Within r²SCAN, NiAgSn6 (space group P3) is found to have a volume per atom of 24.3 Å³/atom.

Within SevenNet-0 (machine-learned potential), ScGaB2O6 (space group R-3) is found to have a volume per atom of 9.6 Å³/atom.

HgMgSeTe (space group Pmn21) was studied in PET-OMat-S (machine-learned potential), where its volume per atom equals 31.7 Å³/atom.

Within PET-OMat-S (machine-learned potential), In2Ba3O6 (space group #139) (under biaxial strain of -0.8% in the (001) plane) is found to have a volume per atom of 17.9 Å³/atom. Experimentally, unstrained In2Ba3O6 (I4/mmm) has a volume of 17.33 Å³/atom (diffraction).

Lu2AsTe (space group P-3m1) was studied in GGA-PBEsol, where its volume per atom equals 24.4 Å³/atom.

Within r²SCAN, GaAu2RhSc4 (space group #166) is found to have a volume per atom of 18.6 Å³/atom.

Within PET-OMat-S (machine-learned potential), Cd4BeS5 (space group #160) is found to have a volume per atom of 23.8 Å³/atom.

Within GGA-PBEsol, Ni2CoPtSi8 (space group #166) (at 6 GPa) is found to have a volume per atom of 13.1 Å³/atom.

CoRuSi (space group #129) (under biaxial strain of -3% in the (001) plane) was studied in GGA-PBEsol, where its volume per atom equals 11.5 Å³/atom.

Within BEEF-vdW, Mo3Nb2Ti (space group #65) (under biaxial strain of +0.75% in the (010) plane) is found to have a volume per atom of 16.7 Å³/atom.

Within GGA-PBEsol, Ga8P4As3Sb (space group #156) is found to have a volume per atom of 22.0 Å³/atom.

V4Mo (space group R-3m) was studied in GGA-PBEsol, where its volume per atom equals 13.4 Å³/atom.

Ti3HfO (space group Pm-3m) was studied in HSE, where its volume per atom equals 15.0 Å³/atom.

Within PET-OMat-S (machine-learned potential), ZnTa (space group #129) is found to have a volume per atom of 17.1 Å³/atom.

AuLa2LiO2Te2 (space group #115) was studied in MACE-MPA-0+D3(BJ) (machine-learned potential), where its volume per atom equals 20.9 Å³/atom.

Within GGA-PBEsol, In4Ga3P5As2 (space group R3m) is found to have a volume per atom of 19.3 Å³/atom.

Within SevenNet-l3i5 (machine-learned potential), NiSc2C4 (space group #72) is found to have a volume per atom of 11.1 Å³/atom.

Ga4BaO7 (space group #31) was studied in GGA-PBEsol, where its volume per atom equals 14.2 Å³/atom.

CuNi3Ca2SiGe (space group #156) was studied in AM05, where its volume per atom equals 17.1 Å³/atom.

Within HSE, Ba3Mg3In2Ga (space group P-62m) is found to have a volume per atom of 33.0 Å³/atom.

GaZn2Au8 (space group #12) was studied in r²SCAN, where its volume per atom equals 17.0 Å³/atom.

GeCl2F (space group I4/mmm) was studied in HSE, where its volume per atom equals 24.4 Å³/atom.

C20H14F4O4 (space group P-1) (at 0.5 GPa) was studied in HSE06+D3(BJ), where its volume per atom equals 9.8 Å³/atom. Experiment gives C20H14F4O4 (P-1) at ambient pressure a volume of 10.13 Å³/atom (203 K, diffraction).

Within HSE, Ca2Cu2Zn (space group Immm) is found to have a volume per atom of 21.8 Å³/atom.